First-principles data

orthorhombic LaScO3 in Pnma
functional: rev-vdW-DF2
ΔE relative to P2/m: -209.3 meV atom⁻¹

Cr2CoP3 in Pm
functional: PBE
enthalpy of formation: -0.56 eV atom⁻¹

alpha-quartz silica
functional: SevenNet-0 (machine-learned potential)
cell volume per atom: 13.4 Å³/atom
experimental value: volume 12.58 Å³/atom (298 K, diffraction)

ordered K0.5Na0.5Br in P-3m1, constrained to the KAgBr2 lattice
functional: rSCAN
calculated direct gap Eg,dir: 5.036 eV

TiRuO4 in P21/c, biaxial ε∥ = +1%, (010) plane
functional: LDA
DOS within ~0.4 eV of EF: 0.690 states/eV per atom
maximum local spin moment: 0.003 μ_B

Cs2Zn3ZrF12 in R-3m, +3.6% (0001) biaxial strain, out-of-plane dimension fixed
functional: r2SCAN
E_strained − E_unstrained: 14.38 meV atom⁻¹

MnMoSi2 in P21
functional: MACE-MPA-0 (machine-learned potential)
cell volume per atom: 13.6 Å³/atom

ordered Ge0.125Si0.875 in Amm2, at p = 3 GPa
functional: PBEsol
remark: without LO-TO splitting
ω_max(Γ): 517 cm^-1

Fe2PtNi in P2/m, ε_[010] = -1.5%, uniaxial
functional: PBE
distance from Ni to its farthest first-shell neighbor: 2.629 Å
⟨ε⊥⟩: 0.460 %

HfMoFe2Sb2 in R3m, biaxial ε∥ = +0.5%, (0001) plane
functional: PBEsol
lattice strain perpendicular to the (0001) planes: -0.460 %

Ca2OsH6 in Fm-3m, +2% biaxial strain in the (110) plane
functional: HSE06
calculated direct gap Eg,dir: 3.992 eV

Ti2GeO6 in C222
functional: PBE
remark: without LO-TO splitting
ω_max(Γ): 968 cm^-1